DFT results

When ordered Mn5Ge1.5Si1.5 in P-62m is calculated with r²SCAN, the near-Fermi-level density of states (DOS, window half-width ≈ 0.4 eV) is 0.418 states/eV per atom, the electron spin polarization in an energy window around E_F is -22.76 % and the maximum local spin moment is 3.434 μ_B. We ran GGA-PBEsol on a (0 0 1)-oriented Sc5Si2Te2 surface in Cmce (10.8-Å-thick slab) and found that its surface energy σ is 1.28 J/m2. When LaRh3In4 in Im-3m is calculated with BEEF-vdW, the average volume per atom is 21.2 Å³/atom. We ran HSE06 on Br substituting for Te (6-fold site) in a sheet of VTe5 (1 in 30) (remark: doubtful) and found that its work function Φ is 4.35 eV. When AgCu9 in Pmmm is calculated with MACE-MPA-0 (machine-learned potential), the minimum optical phonon frequency ω_min at the Γ point (imaginary modes negative) is 45.43 cm⁻¹. When Cd2ZnS3 in P63mc is calculated with LDA, the calculated E_g^dir is 1.026 eV. We ran HSE06 on the (001) surface of FeTi2O5 in Cmcm (15.0 Å film) and found that its ionization energy is 4.97 eV. We ran GGA-PBEsol on a neutral In vacancy in Zr2In in P63/mmc (36-atom cell) and found that its near-Fermi-level density of states (DOS, window half-width ≈ 0.4 eV) is 1.128 states/eV per atom. When Ni_Cd in CdSnP2 chalcopyrite (dopant: Ni, 10%) is calculated with r²SCAN, the cell parameter a is 5.907 Å, the unit-cell edge length c is 11.42 Å, the ⟨d_NN⟩ (dopant site, 4-fold coordination) is 2.229 Å and the relative variation of the volume per atom is -2.378 %. We ran BEEF-vdW on Ba3NiGe2O8 in P-3m1 and found that its maximum local spin moment is 1.617 μ_B. When Si_Ti in 1T-TiSe2 (substitution level 1/9) is calculated with HSE06+D3(BJ) (remark: doubtful: it includes the strain energy of another functional's geometry), the substitutional energy is 3.07 eV. We ran r²SCAN on a (0 1 0)-oriented ZrTi2GeO8 surface in Cmm2 (9.9-Å-thick slab) and found that its calculated band gap is 1.48 eV. We ran r²SCAN on the (111) surface of Tl2ReCl6 in Fm-3m (22.5 Å film) (remark: not the ground state) and found that its maximum local spin moment is 2.036 μ_B. We ran GGA-PBEsol on CeCuOTe in P4/nmm and found that its near-Fermi-level density of states (DOS, window half-width ≈ 0.2 eV) is 1.621 states/eV per atom, its electron spin polarization in an energy window around E_F is 98.55 % and its maximum local spin moment is 0.826 μ_B. We ran HSE06 on a (010) film of CaPtGa2 (about 10 Å thick, with Sr for the outermost Ca) and found that its near-Fermi-level density of states (DOS, window half-width ≈ 0.2 eV) is 0.361 states/eV per atom. We ran LDA on the (100) surface of HfRhPtIn in I-4m2 (4.2 Å film) and found that its near-Fermi-level density of states (DOS, window half-width ≈ 0.2 eV) is 0.449 states/eV per atom. We ran r²SCAN on neutral V_Sc (next to 2 C and 4 N) in Sc5CN4 in I4/m (30-atom supercell) and found that its avg. 1NN radial relaxation around the defect (+ outward, − inward) is 0.133 Å and its largest host-atom relaxation distance is 0.165 Å. We ran r²SCAN on neutral V_Ag (next to 7 Ag, 2 Au and 2 Zn) in Au3Ag7Zn in P3 (33 atoms per supercell, pure elements as reference) and found that its formation energy E_f is 0.73 eV. We ran GGA-PBEsol on Bi_Si in Hf3Si2 in P4/mbm (substitution level 1/12) and found that its substitutional energy is 2.52 eV. We ran HSE06 on a (001) slab of GeTe2 (thickness ≈ 12 Å, S substituted for the outermost Te) and found that its calculated band gap is 0.77 eV. When Ba2TiSnS6 in P4mm is calculated with GGA-PBEsol (remark: doubtful: the cell and its end members may not have kept one structure), the mixing energy relative to BaTiS3 and BaSnS3 in the P4mm structure is 57.05 meV/atom. We ran GGA-PBEsol on a neutral Ba vacancy in Ba2Ag3ZnAl4 in P-4m2 (40-atom cell) and found that its avg. 1NN radial relaxation around the defect (+ outward, − inward) is -0.065 Å and its largest host-atom relaxation distance is 0.277 Å. We ran r²SCAN on ordered In0.6Ga0.4P in Imm2 and found that its calculated E_g^dir is 1.318 eV. We ran GGA-PBEsol on TiF2 in Fm-3m and found that its average volume per atom is 11.0 Å³/atom. In experiments on it, the volume is 11.42 Å³/atom (diffraction). We ran GGA-PBEsol on Mg5Ga4Al4 in I4/m (remark: without LO-TO splitting) and found that its maximum zone-center phonon frequency (no LO-TO splitting) is 297 cm⁻¹. We ran HSE06 on Tl_Al (4-fold site) in La2Pd4ZnAl3 in C222 (substitution level 1/9) (remark: doubtful: it relaxed to a cell whose proportions differ from the given one's by over 8%) and found that its substitutional energy is 0.76 eV. We ran r²SCAN on BaIr2B2 in I4/mmm and found that its cell parameter a is 3.944 Å, its unit-cell edge length c is 11.45 Å, its volumetric mass density is 10.13 g/cc, its mean nearest-neighbour (NN) spacing is 2.391 Å and its smallest interatomic separation is 2.119 Å. As measured, BaIr2B2 (I4/mmm) has a = 3.935 Å. When a two-dimensional crystal of HMnCl3 in P-1 (number of layers: 1) is calculated with SOGGA (remark: not the ground state; doubtful: it includes the strain energy of another functional's geometry), the heat of formation is -0.83 eV atom⁻¹. When ordered Zr0.5Ti0.5TaSi4 in Pmm2 is calculated with r2SCAN-L, the near-Fermi-level density of states (DOS, window half-width ≈ 0.4 eV) is 0.396 states/eV per atom. We ran r²SCAN on Zr5Se7O in R3m and found that its volumetric mass density is 5.593 g/cc, its mean nearest-neighbour (NN) spacing is 2.505 Å, its cell parameter a is 7.401 Å, its unit-cell edge length c is 19.25 Å, its avg. distance from O to its 3 NNs is 2.125 Å and its avg. distance from Se to its 3 NNs is 2.702 Å. We ran optB88-vdW on Sn6AsTe3S2 in C2/m and found that its near-Fermi-level density of states (DOS, window half-width ≈ 0.4 eV) is 0.329 states/eV per atom. We ran GGA-PBEsol on a (100) slab of LaPdSb2 (slab thickness of about 9 Å) and found that its near-Fermi-level density of states (DOS, window half-width ≈ 0.2 eV) is 0.715 states/eV per atom.